r2SCAN meta-GGA gives In7N3Sb4 in R3 a volume of 24.7 Å³/atom.
r2SCAN meta-GGA gives scheelite-type O4VY in I4_1/a a volume of 11.8 Å³/atom. Experimentally, O4VY (I41/amd) has a volume of 13.28 Å³/atom (diffraction).
r2SCAN meta-GGA predicts that BrCsHI in Pm has a volume of 43.5 Å³/atom.
MACE-MPA-0 (machine-learned potential) predicts that CaI4Tl2 in C2/m (remark: doubtful: it relaxed to a cell whose proportions differ from the given one's by over 8%) has a volume of 45.9 Å³/atom.
DFT-LDA predicts that titanite-type CaGe2O5 in C2/c (-3% uniaxial strain parallel to [010]) has a volume of 10.8 Å³/atom. Experiment gives unstrained CaGe2O5 (P1) a volume of 11.28 Å³/atom (diffraction).
optPBE-vdW predicts that PS2Y3 in P-3m1 has a volume of 21.9 Å³/atom.
DFT (PBEsol) predicts that Ba3Ge4Mg5 in P-43m has a volume of 29.1 Å³/atom.
SevenNet-0 (machine-learned potential) gives La6P4SSe in C2/m a volume of 27.6 Å³/atom.
BLYP gives Ga3AlP2Sb2 in Cmm2 (+1.5% uniaxial strain along [001]) a volume of 27.3 Å³/atom.
rVV10 predicts that H2S3SeY2 in Pm has a volume of 22.2 Å³/atom.
DFT (PBEsol) predicts that Ru2Al3 in I4/mmm (-3% biaxial strain in the (110) plane) has a volume of 12.9 Å³/atom.
SevenNet-l3i5 (machine-learned potential) gives GeO6SiSn in P312 (biaxially strained by -3% in the (0001) plane) a volume of 9.6 Å³/atom.
r²SCAN-L gives Ta2NbPd in P4/mmm a volume of 17.3 Å³/atom.
PET-MAD-S 1.6 (machine-learned potential) gives Hg3SeTe2 in C2 a volume of 31.7 Å³/atom.
PET-OMAD-S (machine-learned potential) predicts that GeSc3Te2 in Immm has a volume of 23.1 Å³/atom.
r2SCAN meta-GGA gives AgSeTeY in Cmm2 a volume of 27.1 Å³/atom.
DFT (PBEsol) gives Be5Zr in P6/mmm a volume of 10.2 Å³/atom.
OFR2 gives Al2GeMgN4 in I-42m a volume of 11.1 Å³/atom.
DFT-LDA gives anti-CdI2-type OTi2 a volume of 11.6 Å³/atom.
PBEsol+SOC gives HfPdAgSn in F-43m a volume of 18.0 Å³/atom.
r²SCAN+SOC predicts that CaCd2K2Te4 in C2/m has a volume of 35.2 Å³/atom.
r2SCAN meta-GGA gives CdIn2Pd9 in P-3m1 a volume of 16.0 Å³/atom.
rVV10 gives 2H-S2Ta (biaxially strained by +1.5% in the (0001) plane) a volume of 20.3 Å³/atom. Experimentally, unstrained S2Ta (P63/mmc) has a volume of 19.18 Å³/atom (diffraction).
r2SCAN meta-GGA gives NaO2Sc in I-42d a volume of 15.1 Å³/atom. As measured, NaO2Sc (R-3m) has a volume of 11.77 Å³/atom (diffraction).
DFT (PBEsol) gives Co2FeAl in Fm-3m (-1.5% uniaxial strain along [111]) a volume of 11.0 Å³/atom.
HSE06 hybrid DFT gives AgBiBr6Cs2 in Fm-3m (biaxially strained by +0.5% in the (001) plane) a volume of 37.3 Å³/atom.
r²SCAN+rVV10 predicts that AsNbPTa in Cm has a volume of 16.5 Å³/atom.
r²SCAN+D3(BJ)-ATM predicts that Cl5H2In in P1 has a volume of 24.2 Å³/atom.
r2SCAN meta-GGA predicts that Ge2HfO8Zr in Cm (pressure: 20 GPa) has a volume of 11.2 Å³/atom.
MS-PBEl predicts that Hf2Pd3Pt3 in Fmmm has a volume of 15.6 Å³/atom.
DFT (PBEsol) predicts that InGaAl2B2Sb6 in Cm has a volume of 26.0 Å³/atom.
PET-OMat-S (machine-learned potential) gives Rb2YbCl4 in I4/mmm a volume of 33.1 Å³/atom.